Simulation summary

HSE06 predicts that ZnMgCsBO$_3$Br$_2$ (R3, #146) has a formation enthalpy of -2.16 eV atom⁻¹. PBEsol predicts that PtNiSb$_2$ (P$\bar{3}$m1, #164) has an elastic-constant Debye temperature T$_D$ of 254.4 K. HSE06 gives RbIF$_2$ (P6$_3$/mmc, #194) a calculated E$_g$ of 3.44 eV. PBEsol gives CaPdSb2O6 (R3) (on the lattice of CaPdBi2O6) a softest optical mode frequency at q = 0 (negative if unstable) of 89.03 cm^-1. HSE06 predicts that SnSi5C6 (P1) has a hole effective mass m$_h$* harmonically averaged over directions of 0.426 m_0 and a ΔH$_{mix}$ relative to SiC (Imm2) and SnC (Imm2) of 61.51 meV atom⁻¹. PBEsol predicts that scheelite-type barium tungsten oxide has a softest optical mode frequency at q = 0 (negative if unstable) of 58.67 cm^-1, an average κ$_L$ at 300 K of 2.163 W/m-K, a phonon thermal conductivity perpendicular to the c-axis at 300 K of 2.275 W/m-K, a κ$_{ph}$ ∥ c at 300 K of 1.938 W/m-K and an isotropic average of the lattice thermal conductivity tensor at 300 K in the absence of isotopic disorder of 2.168 W/m-K. Measurements on BaWO4 (I41/a) find a thermal conductivity of 3 W/(m K) (single crystal, 298 K), a thermal conductivity of 2.324 W/(m K) (single crystal, in the basal plane, 323.15 K, laser flash diffusivity with measured specific heat and density) and a thermal conductivity of 2.26 W/(m K) (along c, at 323 K, by the laser flash method, on a single crystal). SevenNet-0 (machine-learned potential) predicts that CuSrLiClF$_5$ (P1, #1) has a speed of sound (shear waves, polycrystal) of 2.151 km/s and an elastic-constant Debye temperature T$_D$ of 292.2 K. r²SCAN gives Ga$_6$Sr$_5$Ba (Cm, #8) a mean atomic volume of 35.0 A^3/atom.